DFT results

When wurtzite boron phosphide in #186 is calculated with r2SCAN meta-GGA, the energy of formation is -0.47 eV per atom. In experiments on BP (F-43m), the formation enthalpy is -115.5 kJ/mol (298 K, fluorine combustion calorimetry). When Sn-site Nb in TiSnS4 in #10 (substituted fraction x = 1/4) is calculated with r2SCAN+rVV10, the density of states within about 0.4 eV of the Fermi level is 0.192 states/eV per atom.